First-principles data

In4Cu4Se7S (Imm2), -3.6% uniaxial strain along [010] | HSE06 | calculated smallest direct gap 0.695 eV
Al3CoMo2 (R-3m) | HSE06 (remark: doubtful: it includes the strain energy of another functional's geometry) | energy of formation -0.25 eV per atom
In8W (I4/mmm) | r2SCAN | energy of formation 0.33 eV per atom
Mn3B4 (Immm), -1.6% biaxial strain in the (100) plane | PBEsol | volume 7.6 Å³ per atom [measured: unstrained Mn3B4 (Immm): volume = 8.24 Å³/atom (diffraction)]
ScIrCoSn (F-43m) | HSE06 (remark: doubtful: it includes the strain energy of another functional's geometry) | energy of formation -0.83 eV per atom
CoIn4Cu5 (P3m1) | PBEsol (remark: doubtful) | spin polarisation near the Fermi level -32.83 %
CdZnAg4O8 (F-43m), on the lattice of Cu4ZnCdO8 | r2SCAN (remark: doubtful: the cells may be in different spin or electronic states, so their differences needn't come from the stated change) | reflectance at 589 nm 33.14 % | refractive index at 589 nm 2.948 | extinction coefficient at 589 nm 1.432 | refractive index at 193 nm 1.084 | extinction coefficient at 193 nm 0.893
Ti2CaSrO6 (I-42m) | MACE-MPA-0 (machine-learned potential) | energy of formation -3.28 eV per atom